DFT results

When LaPd2Al2 (P4/nmm) is calculated with DFT-r2SCAN (remark: without LO-TO splitting), the highest zone-center phonon frequency is 295 cm-1.
We ran DFT-r2SCAN on Sr3AsClBr2 (P4/mmm) (-1% biaxial strain parallel to (001)) and found that its hole mass (harmonic mean over directions) is 0.413 m_e, its energy relative to the unstrained cell is 2.240 meV/atom and its mean in-plane stress, positive in tension is -0.969 GPa.
When La3Au2 (I4/mmm) is calculated with DFT-r2SCAN, the volume is 28.8 Å³/atom.
When Ru3PtNi2 (Pmma) is calculated with SevenNet-0 (machine-learned potential) (remark: without LO-TO splitting), the highest zone-center phonon frequency is 239 cm-1.
We ran PET-OMat-S (machine-learned potential) on Nd3FeSn (Pm-3m) and found that its lowest optical phonon at the zone centre (negative if imaginary) is -82.84 cm⁻¹.
When LaAu (R-3m) is calculated with DFT-HSE06, the calculated band gap is 0.00 eV.
When Cd5HgS3Te3 (Cm) (-0.8% biaxial strain parallel to (001)) is calculated with LAK, the calculated smallest direct gap is 0.803 eV.
As measured, C6H6O4 (P21) has a = 5.753, b = 7.029, c = 7.815 Å (single crystal, 173 K, single-crystal X-ray diffraction, on the paper's own axes). When C6H6O4 (P21) (at 1 GPa) is calculated with r2SCAN+D3(BJ), the lattice constant a is 5.412 Å, the lattice constant b is 6.981 Å, the lattice constant c is 7.306 Å, the density is 1.719 g/cm³, the mean distance to the nearest neighbour is 1.162 Å and the shortest distance from H to its first shell of neighbours is 1.076 Å.